Calculated properties

At the MACE-MPA-0+D3(BJ) (machine-learned potential) level, HfSiC₂ in Cm, No. 8 shows a cell volume per atom of 13.0 Å3/atom.
According to r2SCAN+D3(BJ)-ATM, MgS (magnesium sulphide) in P6₃mc, No. 186 has a cell volume per atom of 22.4 Å3/atom. In experiments on MgS (Fm-3m), the volume is 17.61 Å³/atom (diffraction).
According to DFT (PBE), CdPbP2 in P-4m2 (at 2 GPa) has a cell volume per atom of 26.9 Å3/atom.
According to PET-OMat-S (machine-learned potential), ScAl₅N₆ in P3m1, No. 156 has a cell volume per atom of 11.3 Å3/atom.
According to PET-OMat-S (machine-learned potential), LiI in Fm-3m has a cell volume per atom of 27.2 Å3/atom. Experimentally, it has a volume of 27.00 Å³/atom (diffraction).
At the DFT (PBEsol) level, Na₄Br₃Cl in Pm-3m, No. 221 (+1% isotropic strain within the (001) plane) shows a cell volume per atom of 25.3 Å3/atom.
According to PET-MAD-S 1.6+D3(BJ) (machine-learned potential), WSTe in P-6m2 (at 1.5 GPa) has a cell volume per atom of 20.7 Å3/atom.
At the PBE+U level, V2Co2O3F9 in C2 shows a cell volume per atom of 13.4 Å3/atom.
At the PET-OMAD-S+D3(BJ) (machine-learned potential) level, Ag₂GaAlO₄ in C2/m, No. 12 shows a cell volume per atom of 10.6 Å3/atom.
At the SevenNet-0 (machine-learned potential) level, MnFeTi4O8 in F-43m shows a cell volume per atom of 11.4 Å3/atom.
According to PET-OMat-S (machine-learned potential), Zn7S6Se in Imm2 has a cell volume per atom of 20.7 Å3/atom.
At the r2SCAN meta-GGA level, YScAl₂O₆ in I-42m, No. 121 shows a cell volume per atom of 9.7 Å3/atom.
According to PET-OMat-S+D3(BJ) (machine-learned potential), RbFeF3 in Pm-3m (remark: not the ground state) has a cell volume per atom of 15.0 Å3/atom.
According to CHGNet 0.3.0 (machine-learned potential), GeSi₇ in R3m, No. 160 has a cell volume per atom of 20.8 Å3/atom.
At the MACE-MPA-0 (machine-learned potential) level, B2 WMo shows a cell volume per atom of 15.8 Å3/atom.
According to DFT-LDA, Y₂TaNbO₈ in P2, No. 3 (at a pressure of 4 GPa) has a cell volume per atom of 11.5 Å3/atom.
At the PET-OMat-S (machine-learned potential) level, zinc-blende magnesium selenide in F-43m, No. 216 shows a cell volume per atom of 27.0 Å3/atom.
At the DFT (PBE) level, BaCaYNbO₆ in F-43m, No. 216 shows a cell volume per atom of 14.9 Å3/atom.
At the CHGNet 0.3.0 (machine-learned potential) level, SiGe in Cm, No. 8 (-2.4% [010] uniaxial strain) shows a cell volume per atom of 22.0 Å3/atom.
At the DFT (PBEsol) level, HfZr₃O₈ in Pmmm, No. 47 shows a cell volume per atom of 12.6 Å3/atom.
According to DFT (PBE), Ga4PAs3 in P3m1 has a cell volume per atom of 23.3 Å3/atom.
According to DFT (PBEsol), cubic argentous oxide has a cell volume per atom of 17.4 Å3/atom. As measured, Ag2O (Pn-3m) has a volume of 17.50 Å³/atom (diffraction).
At the DFT (PBE) level, CaZn₅O₆ in P-4m2, No. 115 shows a cell volume per atom of 13.2 Å3/atom.
At the rigid-ion Morse (force field) level, anatase-type zirconium oxide (-1% [001] uniaxial strain) shows a cell volume per atom of 14.2 Å3/atom. In experiments on unstrained ZrO2 (P21/c), the volume is 11.70 Å³/atom (diffraction).